wurtzite magnesium oxide (P6$_{3}$mc), -0.8% uniaxial strain along [1-100] by DFT (PBEsol) -> volume 12 Å³ per atom [measured: unstrained MgO (Fm-3m): volume = 9.35 Å³/atom (300 K, diffraction)]
Hf$_{2}$KLaO$_{6}$ (Fm$\bar{3}$m) by PW91 (remark: doubtful: it includes the strain energy of another functional's geometry) -> energy relative to the Amm2 structure 95.36 meV/atom
B2NP (R3m), +1.5% biaxial strain in the (0001) plane by optB88-vdW (remark: without LO-TO splitting) -> highest zone-center phonon frequency 953 cm⁻¹
Cu2PdSn (P21/m), +1% biaxial strain in the (001) plane, other dimensions held by PET-OMAD-S (machine-learned potential) -> energy relative to the unstrained cell 2.505 meV/atom, mean in-plane stress, positive in tension 2.677 GPa
O$_{4}$SiSn (Pc), +2% uniaxial strain along [010] by PET-MAD-S 1.6 (machine-learned potential) -> energy relative to the unstrained cell 0.468 meV/atom, uniaxial stress, positive in tension 0.477 GPa
cubic Laves phase V$_{2}$Zr by DFT (PBE) -> density of states within about 0.2 eV of the Fermi level 2.067 states/eV per atom
tin selenide, free-standing 2D crystal by r2SCAN meta-GGA (remark: doubtful: it relaxed to a cell whose proportions differ from the given one's by over 8%) -> ionization potential 4.7 eV
magnesium telluride (Fm$\bar{3}$m), +2% uniaxial strain along [111], other dimensions held by HSE06@PBE -> calculated smallest direct gap 3.020 eV [measured: unstrained MgTe (F-43m): band gap = 3.6 eV]
GeSi$_{3}$ (P2/m), -2.4% biaxial strain in the (100) plane by SevenNet-0 (machine-learned potential) (remark: without LO-TO splitting) -> highest zone-center phonon frequency 409 cm⁻¹ [measured: Si0.75Ge0.25 (diamond-type random alloy, Fd-3m): highest zone-centre phonon = 502 cm⁻¹ (film, 300 K, Raman scattering)]
ZrTi3NbN5 (I4mm), +1.2% biaxial strain in the (001) plane by CHGNet 0.3.0 (machine-learned potential) -> energy relative to the unstrained cell 2.832 meV/atom, mean in-plane stress, positive in tension 3.606 GPa
GeSi$_{7}$ (R3m) by DFT-LDA -> volume 20 Å³ per atom
C$_{2}$SiZr (P6$_{3}$mc), +0.75% biaxial strain in the (0001) plane by PET-OMAD-S (machine-learned potential) -> volume 13 Å³ per atom